{"compound": "SiGe", "space_group": "Pmma", "method": "PET-OMAD-S (machine-learned potential)", "remark": "without LO-TO splitting", "highest zone-center phonon [cm⁻¹]": 477, "lab value": "Si0.5Ge0.5 (diamond-type random alloy, Fd-3m): highest zone-centre phonon 490 cm⁻¹ (film, 300 K, Raman scattering)"}
{"compound": "GeSi3", "space_group": "C2/m", "system": "at 4 GPa", "method": "Tersoff (force field)", "volume [Å³ per atom]": 19.8}
{"compound": "Ti3Pb", "space_group": "P63/mmc", "system": "+3.6% biaxial strain in the (0001) plane", "method": "r2SCAN", "strain normal to the (0001) plane [%]": -2.530}
{"compound": "Y6InC2Pb", "space_group": "P4/mmm", "method": "revPBE", "density of states at the Fermi level [states/eV per atom]": 0.324}